Ni3Fe3Mn2 [P-4m2] / DFT-r2SCAN / heat of formation: -0.10 eV per atom
ZnLa2BaTe5 [I4/mcm] / DFT-r2SCAN / heat of formation: -1.60 eV per atom
SnTi2Al2GeSiO13 [P3] / DFT-r2SCAN / heat of formation: -2.78 eV per atom
RuPaSiP7 [P-3] / DFT-r2SCAN / heat of formation: -0.47 eV per atom
Cu2AgNaO4 [P-1] / r2SCAN+U / heat of formation: -0.79 eV per atom
Be3P2 [Ibam] / DFT-r2SCAN / heat of formation: -0.31 eV per atom
TaAgO3 [R-3] / DFT-HSE06 / heat of formation: -2.09 eV per atom
Ni8CoFe2 [C2/m] / DFT-r2SCAN / heat of formation: -0.07 eV per atom
Al3B8 [Cmmm] / DFT-r2SCAN / heat of formation: -0.01 eV per atom
NbOI2 [C2] / r2SCAN+D4 / heat of formation: -1.48 eV per atom
Ni20Mg3B6 [Fm-3m] / DFT-PBEsol / heat of formation: -0.34 eV per atom
NaF3 [P-3] / DFT-r2SCAN / heat of formation: -1.48 eV per atom
Nb2TaB3O12 [I41/amd] / DFT-r2SCAN / heat of formation: -2.84 eV per atom
VTl3O5 [P4/nmm] / r2SCAN+U / heat of formation: -1.41 eV per atom
SnFe2Nb2Te [P-4m2] / r2SCAN+rVV10 / heat of formation: -0.16 eV per atom
Ir3Co2Fe3 [P4/mmm] / DFT-r2SCAN / heat of formation: -0.10 eV per atom
Al2MgLa4SiO12 [R-3] / DFT-r2SCAN / heat of formation: -3.48 eV per atom
ScMgCuTl2Te4 [R3m] / DFT-r2SCAN / heat of formation: -0.76 eV per atom
AlGaPt [F-43m] / DFT-r2SCAN / heat of formation: -0.81 eV per atom
In6Cs3Sb2As4 [Immm] / r2SCAN+rVV10 / heat of formation: -0.43 eV per atom
TaYO4 [I41/amd] / DFT-r2SCAN / heat of formation: -3.42 eV per atom [observed: TaYO4 (M' monoclinic, P2/c): formation enthalpy = -2067 kJ/mol (powder, 298 K, oxide melt solution calorimetry with literature oxide enthalpies)]
MgZn4O5 [Cmc21] / DFT-r2SCAN / heat of formation: -1.88 eV per atom
TiSi2C3 [R3m] / DFT-HSE06 / heat of formation: -0.22 eV per atom
BiMgO4B [Pnma] / DFT-HSE06 / heat of formation: -2.11 eV per atom
Sn2NiTl2Cs2Te9 [Fmmm] / r2SCAN+rVV10 / heat of formation: -0.44 eV per atom
Pb4Cu2O5 [C2/c] / r2SCAN+U / heat of formation: -1.09 eV per atom
PbSnO4 [P21212] / DFT-HSE06 / heat of formation: -1.19 eV per atom
Pt6TiLa [P4/mmm] / DFT-r2SCAN / heat of formation: -0.89 eV per atom
RbAsP2O7 [C2] / DFT-r2SCAN / heat of formation: -2.09 eV per atom
ordered W0.5Mo0.5O2 [Cmmm] / r2SCAN+U / heat of formation: -2.11 eV per atom
BiMg6SbN2 [Fm-3m] / r2SCAN+rVV10 / heat of formation: -0.73 eV per atom
As2S3 [P63] / r2SCAN+rVV10 / heat of formation: -0.15 eV per atom [observed: As2S3 (orpiment, P21/c): formation enthalpy = -91.6 kJ/mol, or -0.19 eV/atom (298.15 K)]